DFT results

compound	symmetry	case	theory	remark	result	lab value
ordered Al0.75Ga0.25Sb	P-43m	+2% biaxial strain in the (001) plane	DFT-PBEsol	-	volume 30 Å³ per atom	-
Al3B2As5	R3m	-	DFT-PBEsol	-	density 4.150 g/cm³; mean distance to the nearest neighbour 2.241 Å; lattice constant a 3.752 Å; lattice constant c 46.98 Å; mean distance from the Al site to its 4 nearest neighbours 2.392 Å	-
ordered Ga0.5Al0.5P	R3m	on the lattice of GaAlAs2	PET-OMat-S (machine-learned potential)	-	shear modulus (Hill average) 43.00 GPa; Young's modulus (Hill average) 96.45 GPa; elastic constant C11 104.5 GPa; elastic constant C12 15.03 GPa; elastic constant C13 8.41 GPa; elastic constant C33 109.5 GPa	-
SC16 copper(I) bromide	-	at 6 GPa	DFT-PBE	-	volume 19 Å³ per atom	CuBr (F-43m) at ambient pressure: volume 23.03 Å³/atom (diffraction)
manganese sulfide	I-4m2	-	DFT-PBE	-	lattice constant a 3.917 Å; lattice constant c 5.384 Å; density 3.497 g/cm³; mean distance to the nearest neighbour 2.377 Å; shortest distance from S to its first shell of neighbours 2.377 Å; longest distance from S to its first shell of neighbours 2.377 Å	MnS (cubic): density 3.99 g/cm³ (298 K)
yttrium sesquicarbide	I-43d	+2.25% biaxial strain in the (001) plane, other dimensions held	DFT-r2SCAN	-	mean distance to the nearest neighbour 1.801 Å; shortest distance from C to its first shell of neighbours 1.328 Å; longest distance from C to its first shell of neighbours 1.337 Å	-
CaCdZn10	P6/mmm	+1.2% uniaxial strain along [11-20]	DFT-r2SCAN	-	lattice constant c 8.441 Å; density 6.671 g/cm³; mean distance to the nearest neighbour 2.653 Å; shortest distance from Ca to its first shell of neighbours 3.021 Å; longest distance from Ca to its first shell of neighbours 3.414 Å; mean transverse strain -0.702 %	-
ordered Ga0.125Al0.875N	P3m1	-	SevenNet-l3i5 (machine-learned potential)	-	volume 11 Å³ per atom	-
AlO3Ru	Pm-3m	-	MACE-MPA-0 (machine-learned potential)	not the ground state	formation energy -1.2 eV per atom	-
lead hafnate	I4/m	-	DFT-HSE06	-	calculated band gap 3.4 eV	PbHfO3 (perovskite, Pbam): band gap 3.4 eV (optical measurement)
AsF12Ni3	Im-3m	-	PBE+U	-	calculated gap between filled and empty bands at the mesh's k-points, which can be wider than the band gap (0 if under 0.1 eV) 0.00 eV	-
CoF6InV	P4_2nm	-	PBE+U	-	volume 14 Å³ per atom	-